Calculated properties

compound  space group  case  expt.  method  remark  result
Cl5SbSr4  Immm  -  -  DFT (r2SCAN)  -  enthalpy of formation -2.42 eV atom⁻¹
SnTe2Ti6  P-62m  -  -  DFT (r2SCAN)  -  ρ 6.439 g/cm3; mean nearest-neighbour distance 2.747 Å; lattice constant a 7.210 Å; c-axis lattice parameter 3.787 Å; average Sn-site bond length (6 nearest neighbors) 2.660 Å
CGeSi5Sn  Pmm2  applied [001]–[010] shear of +4.5%  -  r2SCAN+D3(BJ)  -  N(E) within ~0.2 eV of EF 0.063 states/eV per atom
Ag2Cl6SnSr  R3  -  -  r2SCAN+D3(BJ)  -  V/N 27.1 A^3/atom
Eu2O2Se  P-3m1  -1% axial strain in the [11-20] direction  -  PBEsol+SOC  -  magnetic moment 2.39 μB per atom
BNbO4  F-43m  (001) plane strained biaxially by +2%, remaining dimensions unchanged  -  DFT (r2SCAN)  -  ε(0) 6.0
Ti6Zn2C  P-62m  -  -  HSE12s  -  N(E) within ~0.2 eV of EF 0.672 states/eV per atom
Rh2PdAuNi4Ge4  I4mm  +0.8% biaxial strain in the (001) plane  -  DFT (r2SCAN)  -  lattice constant a 5.132 Å; c-axis lattice parameter 12.35 Å; ρ 10.56 g/cm3; mean nearest-neighbour distance 2.385 Å; shortest bond length from Ge to its first coordination sphere 2.344 Å; longest Ge–neighbour distance in the first coordination sphere 2.672 Å
CaEuLa2Mg2  I4/mmm  -  -  hybrid DFT (HSE06)  -  N(E) within ~0.4 eV of EF 0.872 states/eV per atom; spin polarization near EF -3.45 %; max. atomic spin moment ms 7.094 Bohr magnetons
AuLaPbSeTe2  Cmcm  -  -  DFT (r2SCAN)  -  lowest zone-centre optic mode frequency (negative when imaginary) -35.11 cm^-1
Mg3Pb3Se5Te  P3m1  in the unit cell of Cd3Mg3Se5Te  -  MACE-MPA-0 (machine-learned potential)  -  lowest zone-centre optic mode frequency (negative when imaginary) -33.49 cm^-1
As3Ga5Se3  Pmm2  -  -  DFT (r2SCAN)  -  lowest zone-centre optic mode frequency (negative when imaginary) 46.89 cm^-1; κl,avg (300 K) 10.13 W m-1 K-1; orientation-averaged phonon thermal conductivity at room temperature for isotopically pure material 10.43 W m-1 K-1
Mg2YSi2  P4/mmm  -  -  SCAN  -  N(E) within ~0.2 eV of EF 0.316 states/eV per atom
CsAgBr2  P4/nmm  -  CsAgBr2 (Cmcm): volume = 33.86 Å³/atom (diffraction)  DFT (PBEsol)  -  V/N 34.1 A^3/atom
F6SnTa  Fm-3m  in the unit cell of FeTaF6  -  DFT (PBEsol)  -  lowest zone-centre optic mode frequency (negative when imaginary) -194.8 cm^-1
BaGe2O6Pb  Fm-3m  -  -  SCAN  -  calculated energy gap 0.00 eV
ordered Ta2.5Nb0.5Si  P-4m2  -  -  PET-MAD-S 1.6 (machine-learned potential)  doubtful: the cell and its end members may not have kept one structure  excess enthalpy over a mechanical mixture of Pm-3n Nb3Si and Pm-3n Ta3Si 6.504 meV/atom
Cr2NOSc4Zr2  I4/mmm  -  -  hybrid DFT (HSE06)  doubtful  V/N 17.6 A^3/atom
IrLaO6Po  P312  -  -  DFT (r2SCAN)  without LO-TO splitting  ω_max(Γ) 661 cm^-1
Cl3CoTl  P6_3/mmc  -  -  DFT (PBEsol)  -  lowest zone-centre optic mode frequency (negative when imaginary) -138.0 cm^-1
ordered In0.8Al0.2P  I-4m2  -  In0.8Al0.2P (P63mc): band gap = 1.8 eV (nanostructure, 300 K, broad cathodoluminescence peak assigned to the shell)  TASK  -  calculated lowest direct band-gap energy E_dir 2.183 eV
ErKTe2  R-3m  -  -  DFT (PBEsol)  -  ρ 5.608 g/cm3; mean nearest-neighbour distance 3.165 Å
NaPPdS4  I4/mcm  -  -  hybrid DFT (HSE06)  -  calculated energy gap 2.35 eV
AlMnSn  Pnma  (001) plane strained biaxially by +1.6%, remaining dimensions unchanged  -  PET-OMat-S (machine-learned potential)  without LO-TO splitting  ω_max(Γ) 341 cm^-1